DFT results

| Formula | Space group | System | Functional | Remark | Calculated band gap [eV] | lab value |
|---|---|---|---|---|---|---|
| B4 Rb4 S3 Se9 | P1 | - | HSE06@PBE | - | 2.66 | - |
| zinc-blende InN | - | - | HSE06 | - | 0.54 | band gap = 0.61 eV (zincblende, direct) |
| Cu2 O1 | Pn-3m | - | PBE | - | 0.52 | band gap = 2.0 eV (bulk) |
| Pb2 W1 | P6_222 | - | PBEsol | - | 0.00 | - |
| C1 Ge2 Si1(11-20) | P3m1 | film thickness 5.2 Å | PBEsol | - | 0.00 | - |
| Ag4 Li3 Zn1 | Im-3m | - | PBE+D3(BJ) | - | 0.00 | - |
| Mo2 S5 Se3 W2 | Cm | two-dimensional crystal, 2L | r²SCAN+rVV10 | - | 1.03 | - |
| Hf1 S1 Se1 | C2/m | - | GLLB-SC | - | 1.12 | - |
| Cl3 Co1 | P6_3/mcm | - | GW (G0W0@PBE) | - | 1.84 | - |
| MoReS2Te2 | Cm | sheet, 1 layer | vdW-DF-cx | - | 0.00 | - |
| C1 Na1(110) | I4_1/acd | film thickness 4.7 Å | AM05 | doubtful | 4.11 | - |
| Pt2 Se3 Te1 | P3m1 | two-dimensional crystal, 1-layer-thick film | LDA | - | 0.00 | - |
| InGaAlN3 | P21 | - | PBE0@PBE | - | 3.50 | - |
| Al2 As3 In2 Sb1 | Pmm2 | - | LDA | - | 0.44 | - |
| Ge1 I2 La1 Y1 | R3m | two-dimensional crystal, 2L | r²SCAN+rVV10 | - | 0.28 | - |
| HfZrO4 | P-4m2 | - | PBE | - | 4.26 | - |
| S8 Si1 Sn3 | C2/m | - | HSE06@PBE | - | 1.91 | - |
| InSc3O6 | R3 | - | HSE06+D3(BJ)-ATM | - | 5.66 | - |
| wurtzite-stannite Li2CdGeS4 | - | - | HSEsol | - | 3.43 | band gap = 3.15 eV |
| Ag1 Mg1(11-20) | R-3m | film thickness 8.9 Å | WC | - | 0.00 | bulk Ag1 Mg1 (Pm-3m): band gap = 0 eV (metallic, no gap) |
| Ge1 O4 Sn1(010) | Cmmm | film thickness 13.3 Å | vdW-DF2 | - | 0.63 | - |
| O4 Si1 Ti1 | P2_1 | - | rSCAN | - | 4.54 | - |
| In1 O3 Sc1 | R3c | - | PBE | - | 2.97 | - |
| C1 O4 Si1 | - | (010) thin film, film thickness ~8 Å, plane indexed on the ordered lattice | HSE06 | - | 7.58 | - |